Simulation summary

Formula, Space group, System, experiment, Functional, Remark, Result
MgCdZn2Se3S, Cm, -, -, CAM-B3LYP, -, bulk modulus B_0 60 GPa
Ti2NiAl8, P4/mmm, on the lattice of Zr2NiAl8, -, DFT-PBEsol, -, "ρ_ab (phonon-limited, 300 K) 29.54 micro-ohm cm; phonon-limited resistivity along the c axis at 300 K 55.05 micro-ohm cm; electron-phonon coupling strength λ 0.442; electronic MFP λ_e (T = 300 K) 4.795 nm"
Ca2AuP, R3m, with the lattice vectors of Ba2AuP, -, DFT-r2SCAN, -, mean distance to the closest neighbouring atom 3.024 Å
RbCl, R3m, -, RbCl (Fm-3m): band gap = 8.5 eV, DFT-HSE06, -, calculated direct band gap 6.002 eV
TiIrRhAl, I-4m2, -, -, PET-OMat-S (machine-learned potential), -, frequency of the lowest Γ-point optical mode (negative values denote imaginary frequencies) 128.5 1/cm
Ti5TaAl2C4, P-3m1, -, -, AM05, -, ΔH_f -0.80 eV atom⁻¹
Li5AuO4, C2/m, -, -, MACE-MPA-0+D3(BJ) (machine-learned potential), -, volume per atom 10.3 Å³ per atom
Hg3SSe2, C2/c, -, -, DFT-r2SCAN, -, volume per atom 28.0 Å³ per atom
SnHg2Cd2S5, Imm2, -, -, PET-OMAD-S (machine-learned potential), -, volume per atom 26.5 Å³ per atom
L12 Pt3Sn, Pm-3m, -, -, PBEsol+SOC, -, density of states N(E) averaged over approximately E_F ± 0.2 eV 0.342 states/eV per atom; mean Fermi velocity ⟨v_F⟩ 2.460 10⁵ m/s
Al4N3P, P-43m, external pressure of 16 GPa, -, DFT-PBEsol, -, frequency of the lowest Γ-point optical mode (negative values denote imaginary frequencies) 230.9 1/cm
KNaMgTe2, I-4m2, -, -, WC, -, elastic constant C13 9.28 GPa; elastic constant C33 35.16 GPa; elastic constant C44 1.64 GPa; Poisson's ratio from the Hill-averaged bulk and shear moduli 0.357
CaPdP2O6, R3, -, -, DFT-r2SCAN, -, volume per atom 15.0 Å³ per atom
AlTe, R-3m, started as C2/m, -, HSE06+D3(BJ), -, calculated band gap 1.61 eV
MgZnSe2, Pmn21, -, -, DFT-r2SCAN, -, ΔH_f -1.10 eV atom⁻¹
HfNb2N, P4/nmm, -, -, DFT-r2SCAN, -, frequency of the lowest Γ-point optical mode (negative values denote imaginary frequencies) 70.04 1/cm
Hf2Nb2In, I4/mmm, -, -, DFT-HSE06, -, volume per atom 20.4 Å³ per atom
CdV2O6, Amm2, -, -, DFT (LDA), -, CBM effective mass 1.31 m0
InBi, P4/nmm, -, -, RPA@r²SCAN, -, ΔH_f 0.01 eV atom⁻¹
AsF4, P1, external pressure of 1.5 GPa, -, rVV10, -, a 4.675 Å; cell length b 4.660 Å; lattice constant c 6.634 Å; mass density 3.826 g/cm3; mean distance to the closest neighbouring atom 1.773 Å; minimum first-shell coordination distance d_min of As 1.740 Å
SrFe2O6, P-31m, with the lattice vectors of SrRu2O6, -, SevenNet-l3i5 (machine-learned potential), -, frequency of the lowest Γ-point optical mode (negative values denote imaginary frequencies) 97.92 1/cm
SrMgAsCl, R3m, -, -, PET-OMat-S (machine-learned potential), -, frequency of the lowest Γ-point optical mode (negative values denote imaginary frequencies) 87.64 1/cm
monoclinic Cu2GeS3, Cc, (001)-plane biaxial strain: +0.75%, -, PET-OMat-S (machine-learned potential), -, strain energy per atom 0.974 meV atom⁻¹; mean in-plane stress (negative in compression) 1.087 GPa
Hf2TiSnS4Se4, C2/m, -, -, SG4, doubtful: it includes the strain energy of another functional's geometry, "E_mix (ref. HfTiS2Se2 and HfSnS2Se2, both P-3m1) 21.68 meV atom⁻¹"
Cd4HgS4Te, I-4m2, -, -, Stillinger-Weber (force field), -, volume per atom 26.5 Å³ per atom
Sr2PtRh3, R-3m, -, -, r²SCAN+SOC, -, calculated band gap 0.00 eV
w-BN, P63mc, -, "BN (hexagonal, P63/mmc): exciton binding energy = 130 meV; BN (phase not stated): refractive index = 2.117 (at 589 nm, cation coordination 4, mean if anisotropic)", HSE06+BSE, -, exciton binding energy (lowest direct state) 0.585 eV; E_X (lowest bright state) 9.343 eV; refractive index at 589 nm including excitonic effects 2.202
CaBiS2Br, C2/m, -, -, PBEsol+D3(BJ), doubtful: it includes the strain energy of another functional's geometry, ΔH_f -1.42 eV atom⁻¹
NaAgS, P4/nmm, -, -, DFT-HSE06, -, calculated direct band gap 1.271 eV
scheelite-type BaWO4, -, (001)-plane biaxial strain: +3%, -, v2-sregTM, -, calculated direct band gap 4.903 eV
BaZn2P2, P-3m1, with the lattice vectors of SrZn2P2, -, DFT (LDA), doubtful: the gap is so narrow that the bands may be inverted, CBM effective mass 0.26 m0
V2MoO8, Cmm2, -1.5% axial strain in the [010] direction, -, HSE12, -, calculated band gap 2.72 eV